Computed values

PBE run on La₂RuAlO₆ in I4/m, -1.2% [001] uniaxial strain finished: total magnetic moment per atom = 0.1 μ_B/atom
r²SCAN+rVV10 run on Heusler MnPd2Sb in Fm-3m, -0.8% uniaxial strain along [001] finished: total magnetic moment per atom = 1.1 μ_B/atom; vs measured: unstrained MnPd2Sb (Fm-3m): saturation moment per atom = 1.1 μB (powder)
PBE run on Fe₂CoPdNi₄ in Pmmm finished: total magnetic moment per atom = 1.3 μ_B/atom
PBE run on MnPO4 in Cmcm, -2% biaxial strain in the (001) plane finished: total magnetic moment per atom = 0.7 μ_B/atom
PBE run on BaCrSTe in Pmm2 finished: total magnetic moment per atom = 1.0 μ_B/atom
PBE run on V2CoP in I-4 finished: total magnetic moment per atom = 0.0 μ_B/atom
PBE run on Ti₄MnAs in P4/mcc finished: total magnetic moment per atom = 0.0 μ_B/atom
PBEsol run on FeSb in P6₃/mmc, AFM stacking of FM (101̄0) layers finished: total magnetic moment per atom = 0.0 μ_B/atom
r2SCAN run on α-Fe₂O₃ in R3̄c, ε_biax = +1.5% in the (0001) plane finished: total magnetic moment per atom = 0.0 μ_B/atom; vs measured: unstrained Fe2O3 (α (hematite), R-3c): saturation moment per atom = 0.002 μB (in a saturating field, along perpendicular to [111], weak ferromagnetic moment of canted antiferromagnet)
PBEsol run on Co₂Pd₂Fe in R3m finished: total magnetic moment per atom = 1.3 μ_B/atom
HSE06+D3(BJ) run on ScTiO₃ in R3̄c finished: total magnetic moment per atom = 0.2 μ_B/atom
PBEsol+D3(BJ)-ATM run on Sr₂RuNbO₆ in I4/m, ε_biax = -1.5% in the (001) plane finished: total magnetic moment per atom = 0.1 μ_B/atom
r2SCAN run on Co₂Ni in Cm, +2% [001] uniaxial strain finished: total magnetic moment per atom = 1.4 μ_B/atom
LDA run on VMoN₂ in P4/mmm finished: total magnetic moment per atom = 0.0 μ_B/atom
PBEsol run on PdCo₃ in R3̄m, ε_biax = -0.75% in the (0001) plane finished: total magnetic moment per atom = 1.4 μ_B/atom
PBE run on FeCo₉ in P6̄m2, +4.5% [11̄00] uniaxial strain finished: total magnetic moment per atom = 1.7 μ_B/atom
LDA run on VNiSi in F4̄3m, at the lattice parameters of TaNiSi finished: total magnetic moment per atom = 0.3 μ_B/atom
r2SCAN run on Mn₉Co₂ZnO₁₆ in C2 finished: total magnetic moment per atom = 0.0 μ_B/atom
LDA run on hexagonal MnNiGe, (0001) in-plane biaxial strain of -3%, no out-of-plane cell relaxation finished: total magnetic moment per atom = 0.8 μ_B/atom
LDA run on HfZr₂VN₄ in Pmm2, +2.4% [010] uniaxial strain finished: total magnetic moment per atom = 0.1 μ_B/atom
WC run on Pd3Fe in R-3m finished: total magnetic moment per atom = 0.9 μ_B/atom; vs measured: Pd3Fe (Pm-3m): saturation moment per atom = 1.147 μB (experimental moment per unit cell)
r2SCAN run on A-Gd₂O₃, +2.4% [0001] uniaxial strain finished: total magnetic moment per atom = 2.8 μ_B/atom
LDA run on WCo₂Al in Fm3̄m, AFM stacking of FM (110) layers finished: total magnetic moment per atom = 0.0 μ_B/atom
vdW-DF-cx run on K₂IrMoO₆ in P4/mmm finished: total magnetic moment per atom = 0.1 μ_B/atom
PBE+U run on KCoMo₂O₈ in C2/m finished: total magnetic moment per atom = 0.3 μ_B/atom
r2SCAN run on Ba₃LaNiO₆ in R3̄c finished: total magnetic moment per atom = 0.1 μ_B/atom
WC run on MnFeNi₆ in P4/mmm, ε_biax = -0.8% in the (001) plane finished: total magnetic moment per atom = 1.2 μ_B/atom
PBE run on RbMnBr3 in P63/mmc, spins alternating (0001) planes finished: total magnetic moment per atom = 0.0 μ_B/atom
PBEsol run on NdS in Fm3̄m finished: total magnetic moment per atom = 1.8 μ_B/atom
PBE run on Sr2TiRuO6 in I4/m, +1.2% biaxial strain in the (001) plane finished: total magnetic moment per atom = 0.2 μ_B/atom
PBEsol run on Cu₂CrSnS₄ in I4̄2m finished: total magnetic moment per atom = 0.3 μ_B/atom
PBEsol run on NaNiO₂ in P1̄ finished: total magnetic moment per atom = 0.0 μ_B/atom